DFT results

According to CHGNet 0.3.0 (machine-learned potential), Mo3Cr3Si2 (space group R32) (-1.5% uniaxial strain along [0001]) has a V/N of 13.3 Å^3/atom. According to PBE+D3(BJ), Sn2S2SeTe (space group P3m1) has a V/N of 24.7 Å^3/atom. According to DFT-PBEsol, L11 NiCu (at 4 GPa) has a V/N of 10.5 Å^3/atom. At the DFT-PBEsol level, NbAl (space group C2/m) shows a V/N of 16.6 Å^3/atom. According to DFT-PBEsol, ordered SnS0.5Te0.5 (space group Cm) has a V/N of 27.1 Å^3/atom. At the PET-MAD-S 1.6 (machine-learned potential) level, Mo4IrPt3 (space group Pmm2) (-0.75% biaxial strain in the (001) plane) shows a V/N of 14.9 Å^3/atom. According to MACE-MPA-0 (machine-learned potential), ordered K0.8Na0.2Cl (space group I4/m) (at 8 GPa) has a V/N of 23.6 Å^3/atom. According to DFT-PBE, Ni (space group Fm-3m) (remark: doubtful) has a V/N of 10.8 Å^3/atom. When it is measured, the volume is 10.94 Å³/atom (diffraction).